PBE0 predicts that the lithium hydride LiH (space group Fm-3m) (remark: of the electrons alone, at long wavelengths) has a refractive index of 1.99 and a birefringence δ of 0.000. Experimentally, it has a refractive index of 1.9 (prism indices at 436-589 nm extrapolated to infinite wavelength).
HSE06+D3 predicts that HgIn2Te4 (space group I-42m) (remark: of the electrons alone, at long wavelengths) has a refractive index of 3.08 and a birefringence δ of 0.0240.
RPBE predicts that BaTi4O9 (space group Pmmn) (remark: of the electrons alone, at long wavelengths) has a refractive index of 2.36 and a birefringence δ of 0.0585. As measured, it has a refractive index of 2.41 (orthorhombic, at 589 nm, middle principal value).
DFT (PBEsol) gives delafossite AlCuO2 (space group R-3m) (on the r2SCAN structure) (remark: on the structure from r²SCAN, of the electrons alone, at long wavelengths) a refractive index of 2.40 and a birefringence δ of 0.358.
r²SCAN0 gives bixbyite In2O3 (remark: of the electrons alone, at long wavelengths) a refractive index of 1.95 and a birefringence δ of 0.000. In experiments on it, the refractive index is 2.08 (cubic, Tl2O3 type, at 589.3 nm).
r²SCAN with independent particles and HSE06's gap, at long wavelengths predicts that spinel MoAg2O4 (on the r2SCAN structure) has a refractive index of 2.19 and a birefringence δ of 0.000.
RPBE gives the barium neodymium copper oxide BaNd2CuO5 (space group P4/mbm) (remark: of the electrons alone, at long wavelengths) a refractive index of 2.36 and a birefringence δ of 0.143.
BLYP predicts that the manganese niobium oxide MnNb2O6 (space group Pbcn) (remark: of the electrons alone, at long wavelengths) has a refractive index of 2.59 and a birefringence δ of 0.152.
r²SCANh predicts that cubic NaClO3 (remark: of the electrons alone, at long wavelengths) has a refractive index of 1.51 and a birefringence δ of 0.000. In the lab, it shows a refractive index of 1.5151 (G0_3, at 589 nm).
DFT (PBE) predicts that YAG (Y3Al5O12) (space group Ia-3d) (remark: of the electrons alone, at long wavelengths) has a refractive index of 1.91 and a birefringence δ of 0.000. Experimentally, Y3Al5O12 (Ia-3d) has a refractive index of 1.83 (garnet, single crystal, at 589 nm, synthetic crystal).
B3LYP predicts that the beryllium aluminum oxide BeAl2O4 (space group Pnma) (remark: of the electrons alone, at long wavelengths) has a refractive index of 1.71 and a birefringence δ of 0.00581. As measured, it has a refractive index of 1.748 (chrysoberyl, natural mineral) and a size of the birefringence of 0.009 (chrysoberyl, single crystal, natural gem).
DFT-LDA predicts that rock-salt RbBr (space group Fm-3m) (remark: of the electrons alone, at long wavelengths) has a refractive index of 1.65 and a birefringence δ of 0.000. When RbBr (Fm-3m) is measured, the refractive index is 1.553 (single crystal, at 589 nm, 298 K).
r²SCAN+U with independent particles and r²SCAN+U's gap, at 589 nm gives rutile MnF2 (on the r2SCAN+U structure) a refractive index of 1.55 and a birefringence δ of 0.0243. Measurements on it find a refractive index of 1.4 (single crystal, at 6000 nm) and a size of the birefringence of 0.029 (at 632 nm).
r²SCAN with independent particles and G0W0's gap predicts that zinc-blende GaAs (space group F-43m) (on the r2SCAN structure) (remark: at long wavelengths) has a refractive index of 3.23 and a birefringence δ of 0.000. When GaAs (F-43m) is measured, the refractive index is 3.5 (approximate).
BLYP predicts that BiTeI (space group P3m1) (remark: it relaxed far from the starting structure; of the electrons alone, at long wavelengths) has a refractive index of 2.39 and a birefringence δ of 1.31.
r²SCAN with independent particles and r²SCAN's gap, at 589 nm predicts that the potassium fluoride KF (space group Fm-3m) (on the r2SCAN structure) has a refractive index of 1.43 and a birefringence δ of 0.000. Experimentally, it has a refractive index of 1.363 (cubic, at 589 nm, 298 K).
revPBE gives olivine FeLiPO4 (remark: of the electrons alone, at long wavelengths) a refractive index of 1.90 and a birefringence δ of 0.0969. In the lab, it shows a refractive index of 1.702 (triphylite, at 589 nm, greatest principal value) and a size of the birefringence of 0.007 (triphylite, at 589 nm).
DFT-LDA gives NbSbO4 (space group Pna21) (remark: of the electrons alone, at long wavelengths) a refractive index of 2.55 and a birefringence δ of 0.0879. As measured, NbSbO4 (Pna21) has a refractive index of 2.419 (stibiocolumbite, at 589 nm, middle principal value, natural mineral, may contain Ta).
BLYP gives scheelite-type BaWO4 (space group I41/a) (remark: of the electrons alone, at long wavelengths) a refractive index of 1.81 and a birefringence δ of 0.00516. Experiment gives it a refractive index of 1.84.
HSE06 hybrid DFT gives TbFeO3 (space group Pnma) (remark: of the electrons alone, at long wavelengths) a refractive index of 2.24 and a birefringence δ of 0.0476.
DFT (PBE) gives the rubidium cobalt fluoride RbCoF3 (space group Pm-3m) (remark: of the electrons alone, at long wavelengths) a refractive index of 1.76 and a birefringence δ of 0.000. When it is measured, the refractive index is 1.511 (at 589 nm).
r2SCAN meta-GGA gives rock-salt PbTe (space group Fm-3m) (on the r2SCAN+rVV10 structure) (remark: of the electrons alone, at long wavelengths) a refractive index of 4.84 and a birefringence δ of 0.000. In the lab, PbTe (Fm-3m) shows a refractive index of 5.5 (infrared, over 3.5-40 um).
HSEsol predicts that spinel CoCr2O4 (space group Fd-3m) (remark: of the electrons alone, at long wavelengths) has a refractive index of 2.20 and a birefringence δ of 0.000.
r2SCAN meta-GGA gives beta-PbF2 (on the r2SCAN+D4 structure) (remark: of the electrons alone, at long wavelengths) a refractive index of 1.78 and a birefringence δ of 0.000. In experiments on it, the refractive index is 1.7415 (cubic, single crystal, at 1000 nm).
HSE06 hybrid DFT predicts that tetragonal scheelite VBiO4 (space group I41/a) (remark: of the electrons alone, at long wavelengths) has a refractive index of 2.43 and a birefringence δ of 0.170. In experiments on VBiO4 (phase not stated), the refractive index is 2.45 (single crystal, at 670 nm, mean refractive index).
HSEsol gives the indium iodide InI (space group Cmcm) (remark: of the electrons alone, at long wavelengths) a refractive index of 3.03 and a birefringence δ of 0.277.
r²SCAN with independent particles and HSE06's gap predicts that Ge-I (on the r2SCAN structure) (remark: at long wavelengths) has a refractive index of 3.91 and a birefringence δ of 0.000. As measured, Ge (Fd-3m) has a refractive index of 4 (diamond, 300 K).
r²SCAN with independent particles and HSE06's gap, at 589 nm gives α-CuN3 (on the r2SCAN structure) a refractive index of 2.56 and a birefringence δ of 1.24.
r2SCAN meta-GGA gives LiNb3O8 (space group P21/c) (on the r2SCAN+rVV10 structure) (remark: of the electrons alone, at long wavelengths) a refractive index of 2.28 and a birefringence δ of 0.101.
r²SCANh gives the bismuth molybdenum oxide Bi2Mo2O9 (space group P21/c) (remark: of the electrons alone, at long wavelengths) a refractive index of 2.16 and a birefringence δ of 0.0404.
DFT (PBEsol) predicts that SrGeO3 (space group Pm-3m) (remark: of the electrons alone, at long wavelengths) has a refractive index of 2.23 and a birefringence δ of 0.000.
r2SCAN meta-GGA predicts that RbTiO(AsO4) (space group Pna21) (on the r2SCAN+D4 structure) (remark: of the electrons alone, at long wavelengths) has a refractive index of 1.89 and a birefringence δ of 0.111. In the lab, it shows a refractive index of 1.8114 (single crystal, at 1064 nm, middle principal value, 293 K) and a size of the birefringence of 0.0782 (at 1064 nm).